Computed values

P2O5 in Fdd2; evGW0 from r²SCAN; minimum vertical QP gap in eigenvalue-only self-consistent GW with fixed W (evGW0) 10.22 eV
Ca₃O₄Sr in Cmmm; evGW0 from r²SCAN; minimum vertical QP gap in eigenvalue-only self-consistent GW with fixed W (evGW0) 6.50 eV
antiperovskite trisodium oxybromide; evGW0 from r²SCAN; minimum vertical QP gap in eigenvalue-only self-consistent GW with fixed W (evGW0) 4.77 eV
α-sodium metaaluminate in R3̄m; evGW0 from r²SCAN; minimum vertical QP gap in eigenvalue-only self-consistent GW with fixed W (evGW0) 8.85 eV
BCl₃IK in Cm; evGW0 from r²SCAN; minimum vertical QP gap in eigenvalue-only self-consistent GW with fixed W (evGW0) 7.77 eV
hexagonal GaInO₃ in P6₃/mmc; evGW0 from r²SCAN; minimum vertical QP gap in eigenvalue-only self-consistent GW with fixed W (evGW0) 4.12 eV; vs measured: GaInO3 (β-Ga2O3 type, C2/m): band gap = 3.3 eV (approximate)
thortveitite-type zinc diphosphate; evGW0 from r²SCAN; minimum vertical QP gap in eigenvalue-only self-consistent GW with fixed W (evGW0) 8.17 eV
Li₅N₃Si in C2/m; evGW0 from PBE; minimum vertical QP gap in eigenvalue-only self-consistent GW with fixed W (evGW0) 4.38 eV
KMgCl3 in Pm-3m; evGW0 from r²SCAN; minimum vertical QP gap in eigenvalue-only self-consistent GW with fixed W (evGW0) 8.88 eV
Rh2O3 in Pbcn; evGW0 from r²SCAN; minimum vertical QP gap in eigenvalue-only self-consistent GW with fixed W (evGW0) 1.62 eV; vs measured: Rh2O3 (III, Pbca): band gap = 1.2 eV
CaMg₂S₃ in P3̄m1; evGW0 from PBE; minimum vertical QP gap in eigenvalue-only self-consistent GW with fixed W (evGW0) 5.35 eV
IrSbZr in F4̄3m; evGW0 from PBE; minimum vertical QP gap in eigenvalue-only self-consistent GW with fixed W (evGW0) 2.17 eV; vs measured: smallest direct gap = 1.9 eV (powder, diffuse reflectance)
lithium oxybromide (Li₃OBr) in Cmcm; evGW0 from r²SCAN; minimum vertical QP gap in eigenvalue-only self-consistent GW with fixed W (evGW0) 6.53 eV
magnesium aluminum oxide spinel in Fd3̄m; evGW0 from r²SCAN; minimum vertical QP gap in eigenvalue-only self-consistent GW with fixed W (evGW0) 9.07 eV